orthorhombic HgPb2SnS4 (space group No. 65) | PET-MAD-S 1.6 (machine-learned potential) | volume 25 Å³/atom
hexagonal EuGaGe (space group No. 194) | DFT-PBEsol | volume 22 Å³/atom; vs experiment: volume = 23.68 Å³/atom (292 K, diffraction)
orthorhombic C6H10N2O4 (space group No. 72), at 1.5 GPa | r2SCAN+D4 | volume 7 Å³/atom; vs experiment: C6H10N2O4 (Ibam) at ambient pressure: volume = 8.17 Å³/atom (293 K, diffraction)
tetragonal Sr2WO4 (space group No. 139) | vdW-DF3-opt2 | volume 14 Å³/atom
orthorhombic Sn3Pb3C4Ge2 (space group No. 25), -2% uniaxial strain along [100] | PET-MAD-S 1.6 (machine-learned potential) | volume 21 Å³/atom
hexagonal LuNi3Si2 (space group No. 191), +1.5% biaxial strain in the (0001) plane | PET-OMAD-S (machine-learned potential) | volume 13 Å³/atom
rhombohedral In3S4 (space group No. 166) | r2SCAN+rVV10 | volume 22 Å³/atom; vs experiment: In3S4 (Fd-3m): volume = 22.02 Å³/atom (diffraction)
Cu4Ga (space group I-42m) | BEEF-vdW | volume 15 Å³/atom
Ga4B3As7 (space group R3m), +1% biaxial strain in the (0001) plane | DFT-r2SCAN | volume 19 Å³/atom
C11b Cr2Al, at 2 GPa | DFT-PBEsol | volume 12 Å³/atom
monoclinic SnGeSi6 (space group No. 5), C2 order | DFT-r2SCAN | volume 22 Å³/atom
monoclinic Cu2ZnGa2S5 (space group No. 8) | DFT-r2SCAN | volume 19 Å³/atom
Y2AgZn4Ga3 (space group P-4m2) | PET-OMat-S (machine-learned potential) | volume 19 Å³/atom
tetragonal LuMn2Si2 (space group No. 139) | DFT-PBEsol | volume 15 Å³/atom
hexagonal titanium(II) selenide (TiSe) (space group No. 194) | DFT-PBEsol | volume 17 Å³/atom; vs experiment: volume = 17.06 Å³/atom (diffraction)
trigonal C6H10O3 (space group No. 145), at 2 GPa | r2SCAN+D3(BJ) | volume 7 Å³/atom; vs experiment: C6H10O3 (P32) at ambient pressure: volume = 8.81 Å³/atom (180 K, diffraction)
Zr3Ga4 (space group Immm), -1% biaxial strain in the (001) plane | DFT-PBEsol | volume 18 Å³/atom
CdHg4SeTe4 (space group Imm2) | DFT-r2SCAN | volume 34 Å³/atom
orthorhombic Sc2Co2Zn (space group No. 71) | SG4 | volume 15 Å³/atom
monoclinic Bi2Sb4SeTe8 (space group No. 8), +3.6% biaxial strain in the (001) plane | r2SCAN+D3(BJ) | volume 34 Å³/atom
tetragonal AgCu2PSe4 (space group No. 121) | SCAN0 | volume 22 Å³/atom
orthorhombic Hg9Li (space group No. 47) | DFT-HSE06 | volume 25 Å³/atom
orthorhombic Ta6W5Nb (space group No. 71) | DFT-r2SCAN | volume 17 Å³/atom
trigonal SrCu2GeSb2 (space group No. 164), +2% biaxial strain in the (0001) plane | DFT-PBEsol | volume 22 Å³/atom